First-principles data

* BaAgIn4 [Cmcm]: r2SCAN, with independent particles Im(ñ) of the film at 193 nm 1.66, real part of the film's complex refractive index at 193 nm 0.65, absorber thickness for OD = 3 at λ = 193 nm 70 nm
* selenospinel CuRh2Se4, (311) slab: r2SCAN+rVV10 surface energy per unit area 0.98 J/m2
* rutile (TiO2): HSE06 volume 10.3 Å^3/atom; vs experimental value: volume 10.38 Å³/atom (diffraction)
* La2MnTiO6 [P21/c]: r2SCAN+U bulk modulus B 159 GPa
* Sr2AgTaO6 [P2_1/m]: G₀W₀@r2SCAN calculated Eg,dir − Eg (G0W0, no excitonic effects) 0.17 eV
* CuGeAsS [Pca21]: HSE06 net magnetization 0.00 μ_B/atom
* LaPtGa3 [I4mm]: r2SCAN volume 20.1 Å^3/atom
* Rb2PtCl2F4 [I4/mmm]: optB86b-vdW net magnetization 0.00 μ_B/atom